When unstrained Ca3SiO (Pnma) is measured, the volume is 20.98 Å³/atom (diffraction). We ran MS-B86bl on Ca3SiO [Imma] (+2% uniaxial strain along [100]) and found that its volume is 22.0 Å³/atom.
When Cu2ZnSnS4 [Pmn21] (+2.4% biaxial strain in the (010) plane, other dimensions held) is calculated with r2SCAN meta-GGA, the energy relative to the unstrained cell is 11.85 meV/atom and the mean in-plane stress, positive in tension is 3.874 GPa.
We ran SevenNet-l3i5+D3(BJ) (machine-learned potential) on Al3 Ga5 S3 Se5 [No. 156] (uniaxially strained by -0.75% along [11̄00]) and found that its volume is 23.4 Å³/atom.
When Cu1 N1 Zr3 [No. 63] is calculated with PET-MAD-S 1.6 (machine-learned potential), the bulk modulus is 125 GPa.